First-principles data

Formula	Space group	System	Theory	Remark	Result	experimental value
α-cristobalite GeO2	P41212	-	WC	-	atomic volume 15.0 Å3/atom	GeO2 (P42/mnm): volume = 9.21 Å³/atom (diffraction)
Ta2NbWSe8	Pmm2	-	PET-OMat-S (machine-learned potential)	doubtful: it includes the strain energy of another functional's geometry	formation energy per atom -0.74 eV/atom	-
elemental phosphorus	I4/mmm	-	rev-vdW-DF2	-	mass per unit volume 3.309 g/cm³; nearest-neighbor distance averaged over all atoms 2.383 Å; cell length a 2.383 Å; c-axis lattice parameter 5.474 Å; average of the 4 shortest interatomic distances from the P site 2.383 Å	P (yellow, I-43m): density = 1800 kg/m³
Y2SO6	I-42m	-	DFT-PBEsol	-	hole eff. mass (directional harmonic avg.) 2.473 mₑ	-
VTaMoMn	P42/mmc	-	OFR2	-	mean density of states in a window of roughly ±0.2 eV centred on EF 0.694 states/eV per atom	-
V2Mn4GeSi	P4/mmm	-	DFT-PBEsol	without LO-TO splitting	highest Γ-point phonon frequency 374 cm^-1	-
CuTaVO6	P-1	P-1-type order, 67% pairs of dissimilar atoms	DFT-r2SCAN	not the ground state	atomic volume 11.6 Å3/atom	-
carbon dioxide	Pbcn	-	HISS	-	calculated smallest direct gap 9.335 eV	-
TiPdNiAl	P-6m2	+1% biaxial strain in the (10-10) plane	DFT-PBEsol	-	calculated electronic band gap 0.00 eV	-
Ag2CdGeSeTe3	Ama2	-	DFT-PBEsol	-	atomic volume 29.8 Å3/atom	-
ZrSiO4	I41/amd	-	SevenNet-0 (machine-learned potential)	-	atomic volume 11.3 Å3/atom	volume = 10.90 Å³/atom (diffraction)
La2NiZnO6	R-3	-	DFT-PBEsol	-	electron band mass 1.78 mₑ	-
Co4Au5In	P4/mmm	using the Co4Pt5In cell parameters	DFT-HSE06	doubtful: it relaxed to a cell whose proportions differ from the given one's by over 8%	net spin moment 0.90 μB/atom	-
KCaHgSb	P-43m	-	TASK	-	calculated smallest direct gap 1.959 eV	-
NbRu3	I4/mmm	uniaxial [001] strain of -3.6%	MS1	-	atomic volume 14.3 Å3/atom	-
C10H10Cl2CdN6O2	P-1	-	OFR2	-	calculated electronic band gap 2.50 eV	-
B2NSb	-	sheet, +1.5% biaxial strain in its plane	PBE0@PBE	-	calculated smallest direct gap 1.628 eV	-
C2H4S2	Pna21	-	rVV10	-	electron band mass 2.25 mₑ	-
ordered SrTe0.75S0.25	Pm-3m	uniaxial [001] strain of +1%	DFT-PBEsol	-	elastic strain energy 0.865 meV per atom; applied uniaxial stress (σ > 0 for tension) 0.839 GPa	-
barium fluosilicate	R-3	-	DFT-PBEsol	-	calculated smallest direct gap 7.711 eV	-
Hf2Rh6C	Fm-3m	-	DFT-r2SCAN	-	atomic volume 14.1 Å3/atom	-
Sr5Ga5Si	P-6m2	-	DFT-PBEsol	-	mean density of states in a window of roughly ±0.4 eV centred on EF 0.367 states/eV per atom	-
Nb10Mo	C2/m	8 GPa	DFT-HSE06	-	calculated electronic band gap 0.00 eV	-
Ca2VO4	Pbam	opposite spins on successive (010) layers	DFT-PBEsol	-	calculated smallest direct gap 0.380 eV	-